Simulation summary

Y3GaS6 (yttrium gallium sulfide) [Cmc2_1] | HSE | calculated min. direct gap 3.11 eV; vs observed: band gap = 2.88 eV (powder, optical absorption edge)
Ta3W13 [Amm2] | r²SCAN | bulk modulus B0 299 GPa
Re2Be [I4/mcm] | revTPSS | volume 11.9 Å^3/atom
barium tritelluride [P-42_1m] | AMSET (on r2SCAN's bands) | electron mobility μn in the solar cell 22.4 cm² V⁻¹ s⁻¹ | hole mobility in the cell 7.7 cm² V⁻¹ s⁻¹
Ag2BeGeS4 [I-4] | AFQMC on cohesion (against r2SCAN) | change in cohesive energy on going from DFT to auxiliary-field QMC 0.05 eV/atom
Co4InGe3 [R3], (11-20) surface | r²SCAN | specific surface energy 1.19 J m⁻²
Ca2FeH6 [Fm-3m] | HSE | calculated Eg 3.93 eV
MgAl2SnN4 (magnesium aluminum tin nitride) [I-42m] | DD-r2SCANH with spin-orbit coupling | calculated Eg 4.06 eV
GeTe3 [Pmm2] | rev-vdW-DF2 | magnetic moment 0.00 μB/atom
CsLu2Cu3Se5 [Cmcm], element: Cu | r2SCAN+rVV10 | main component Vzz of the copper EFG tensor -6.11 10²¹ V/m² | Cu quadrupolar asymmetry parameter ηQ 0.36 | quadrupolar coupling constant CQ of copper-63 32.5 MHz | ⁶³Cu NQR frequency 16.61 MHz
Mg2ZnS3 (magnesium zinc sulfide) [Cc] | the RPA on the bulk modulus (on r2SCAN's orbitals) | random phase approximation (RPA) bulk modulus B 67.3 GPa
Ti2MoPb intermetallic [P4/mmm] | r²SCAN | calculated Eg 0.00 eV
Sm2Co2Ga [Immm] | GGA-PBEsol | E_form -0.34 eV/atom
Sc2CuSi3 [Fmmm], (113) surface | r²SCAN | specific surface energy 1.33 J m⁻²
ordered Sr0.5Ca0.5Te [P-3m1] | r²SCAN | calculated min. direct gap 2.85 eV
Mg2BeN2 (magnesium beryllium nitride) [I4/mmm] | r²SCAN | shear modulus of elasticity 69 GPa | modulus of elasticity in tension 175 GPa
C49 titanium disilicide [Cmcm] | r²SCAN | E_form -0.55 eV/atom; vs observed: TiSi2 (Fddd): formation enthalpy = -170.9 kJ/mol (powder, high-temperature calorimetry)
SrZn2 intermetallic [Imma] | r²SCAN | bulk modulus B0 40 GPa
Ti2NbSi (titanium niobium silicide) [P4_2/n], (150) surface plane | GGA-PBEsol | work function φ 3.96 eV
diphosphoryl tetrafluoride(110) surface [Pcca] | r2SCAN+rVV10 | specific surface energy 0.18 J m⁻²
NaPt6Ge4 (sodium platinum germanide) [P-6m2] | r²SCAN | upper edge of the occupied d band -1.90 eV
Co2Al3 intermetallic [I4/mmm] | r²SCAN | resistivity × mean free path (ρλ) 20.5 10⁻¹⁶ Ω m² | (ρλ)_min (best transport axis) 15.1 10⁻¹⁶ Ω m² | ρ0λ along the worst transport axis 75.3 10⁻¹⁶ Ω m² | signed spin polarisation of the current (majority +, minority −) 0.00 %
CaSi7P10 [P1] | r²SCAN | volume 20.3 Å^3/atom
BaTi6O13 [P-1] | r2SCAN+U | bulk modulus B0 139 GPa